At the GFN1-xTB (tight binding) level, GaAl₃PAs₃ (Amm2) ((001) biaxial strain, ε = -1.5%) shows a mean atomic volume of 21.7 Å^3/atom.
According to PET-MAD-S 1.6 (machine-learned potential), Ta₃Nb₅Au₂ (Amm2) (pressure: 2 GPa) has a mean atomic volume of 17.7 Å^3/atom.
At the BEEF-vdW level, La₂Pd₂GeAs (P-6m2) shows a mean atomic volume of 23.3 Å^3/atom.
According to DFT (r2SCAN), Ta₃Ti₂W (Cmmm) has a mean atomic volume of 17.3 Å^3/atom.
According to DFT (r2SCAN), Nb₃Ni (Pm-3n) has a mean atomic volume of 16.3 Å^3/atom.
According to PBEsol+D4, magnesium selenide (P4₂/mnm) ((100) biaxial strain, ε = +0.8%) has a mean atomic volume of 25.9 Å^3/atom.
At the OFR2 level, CuHf₂Sb₃ (P-4m2) shows a mean atomic volume of 21.2 Å^3/atom. As measured, CuHf2Sb3 (P-4m2) has a volume of 22.03 Å³/atom (diffraction).
At the PET-OMat-S (machine-learned potential) level, HfCuSi₂ (P4/nmm) ((001) biaxial strain, ε = -1.2%) shows a mean atomic volume of 15.1 Å^3/atom.
At the DFT (PBEsol) level, Ni₃Zn₃Si (R-3m) shows a mean atomic volume of 12.5 Å^3/atom.
At the PET-OMAD-S (machine-learned potential) level, AlAg (Pmmn) shows a mean atomic volume of 16.1 Å^3/atom. Measurements on AlAg (R-3m) find a volume of 17.18 Å³/atom (diffraction).
According to DFT (PBEsol), Rb2SeBr4 (I4/mmm) (+2% biaxial strain in the (110) plane) has a mean atomic volume of 38.1 Å^3/atom.
According to GFN1-xTB (tight binding), Al2PAs (Pmn21) has a mean atomic volume of 21.5 Å^3/atom.